Calculated properties

Formula	Symmetry	Case	observed	Method	Remark	Result
AgO	P4_2/mmc, tetragonal	-	-	DFT-PBE	without LO-TO splitting	highest Γ-point phonon frequency 445 1/cm
SnGeSeTe	Pm, monoclinic	applied [100]–[010] shear of +1.8%	-	r²SCAN+rVV10	-	me* 0.26 m₀
Sr2CuCl4I2	I4/mmm	at 1.5 GPa	-	DFT-r2SCAN	-	average nearest-neighbor distance 2.576 angstrom
Ta3Nb4Ru7	P4mm	+2.25% biaxial strain in the (001) plane	-	DFT-PBE	-	average DOS within approximately ±0.4 eV of the Fermi level 1.030 states/eV per atom; avg. in-plane stress (+ = tension) 5.644 GPa
Hf3WO8	Pmmm	+2% biaxial strain in the (001) plane	-	DFT-PBEsol	-	longest O–neighbour distance in the first coordination sphere 2.669 angstrom; out-of-plane strain normal to (001) -1.938 %
WMoN	P2/m	+4.5% shear strain between [010] and [100]	-	LAK	-	average DOS within approximately ±0.2 eV of the Fermi level 0.532 states/eV per atom
RbK5Mn2O7	Pc, monoclinic	-	-	PBE+U	-	average volume per atom 19.5 Å^3/atom
ZnCdO2	P4/mmm, tetragonal	at a pressure of 12 GPa	-	DFT-PBEsol	-	lattice constant a 3.137 angstrom; c-axis lattice parameter 4.425 angstrom; crystallographic density Dx 8.002 g cm⁻³; average nearest-neighbor distance 2.212 angstrom; shortest O–neighbor distance in the first coordination shell 2.212 angstrom; longest O–neighbour distance in the first coordination sphere 2.218 angstrom
ZrO2	P42/nmc	-1.5% biaxial strain in the (001) plane	unstrained ZrO2 (tetragonal, P42/nmc): static permittivity = 26 (ceramic, 298 K, at 100 kHz)	DFT-PBE	-	static dielectric constant ε0 53.6
La2FeScO6	R-3	+3% uniaxial strain along [0001]	-	WC	-	highest spin moment of any atom 3.990 μB
rock-salt LaAs	-	-	-	DFT-PBEsol	without LO-TO splitting	highest Γ-point phonon frequency 130 1/cm
Fe2CoMnB4	Pm	-	-	DFT-PBEsol	-	formation energy -0.47 eV per atom
HfSiO4	P2	-1.5% uniaxial strain along [010]	-	DFT-r2SCAN	-	ΔE vs. the undeformed cell 0.796 meV atom⁻¹; applied uniaxial stress (σ > 0 for tension) -0.842 GPa
In2AlP2As	P3m1, trigonal	-	-	DFT-HSE06	-	calculated minimum direct band gap 1.422 eV
FeCoPdMn	Pmmm, orthorhombic	-	-	DFT-PBEsol	-	net magnetization 2.18 Bohr magnetons per atom
Mg2NCl	R-3m, rhombohedral	applied [11-20]–[1-100] shear of +1.5%	-	DFT-PBEsol	doubtful	hole effective mass (harmonic mean over directions) 0.710 m₀
LiCNS	P63mc	-	-	DFT-PBE	-	hole effective mass (harmonic mean over directions) 1.698 m₀; shear modulus (VRH average) 5.28 GPa; Hill-averaged Young's modulus 14.13 GPa; elastic modulus C11 16.05 GPa; elastic modulus C12 9.96 GPa
Ta4CN3	R-3m, rhombohedral	-	-	DFT-PBEsol	-	average DOS within approximately ±0.2 eV of the Fermi level 0.359 states/eV per atom
Cd2Zn3S3Se2	R3m, rhombohedral	ε_biax = -1.6% in the (0001) plane	-	DFT (LDA)	-	me* 0.11 m₀
ZrTiO4	Pmn2_1, orthorhombic	applied [100]–[010] shear of +6.75%	-	DFT-r2SCAN	-	me* 1.01 m₀
NiPd2Zn	P4/mmm	-	-	DFT-PBEsol	-	elastic modulus C13 168.6 GPa; elastic modulus C33 232.7 GPa; elastic modulus C44 113.2 GPa; ν (Hill average) 0.381; longitudinal wave speed cL in a polycrystal 4.821 km/s; vt (polycrystal) 2.117 km/s
Al3In2N5	R-3m, rhombohedral	-	-	DFT-PBE	-	average volume per atom 10.3 Å^3/atom
SnSiO4	P2, monoclinic	-	-	SevenNet-l3i5 (machine-learned potential)	without LO-TO splitting	highest Γ-point phonon frequency 1024 1/cm
Sr2ZrHfO6	Amm2	-	-	DFT-PBEsol	-	calculated bandgap 3.54 eV
Ga3AlO6	R3	-1% biaxial strain in the (0001) plane	-	DFT-PBE	-	lattice constant a 4.950 angstrom; c-axis lattice parameter 13.59 angstrom; crystallographic density Dx 5.736 g cm⁻³; average nearest-neighbor distance 1.916 angstrom; shortest Al–neighbor distance in the first coordination shell 1.888 angstrom; longest Al–neighbour distance in the first coordination sphere 1.980 angstrom
RhCo	Pm-3m	-	-	DFT (LDA)	-	net magnetization 1.46 Bohr magnetons per atom
KBiTi2O6	C2/m, monoclinic	-	-	DFT-PBE	doubtful	me* 1.20 m₀
CuIn2	Amm2, orthorhombic	at a pressure of 1.5 GPa	-	DFT-PBEsol	-	average volume per atom 20.8 Å^3/atom
BiAlPAs	R3m, rhombohedral	at the lattice parameters of InAlPAs	-	DFT-PBE	-	average DOS within approximately ±0.2 eV of the Fermi level 0.313 states/eV per atom
Ta6PbSn	Pm-3, cubic	-	-	PET-OMAD-S (machine-learned potential)	-	shear modulus (VRH average) 52.68 GPa; Hill-averaged Young's modulus 143.8 GPa; elastic modulus C11 312.6 GPa; elastic modulus C12 108.6 GPa; elastic modulus C44 32.73 GPa
AsPF10	P-1, triclinic	-	-	PBE+D3(BJ)	-	me* 1.55 m₀
TaP	P-62m	-	TaP (I41md): band gap = 0 eV (metallic, no gap)	r²SCAN+SOC	-	calculated bandgap 0.00 eV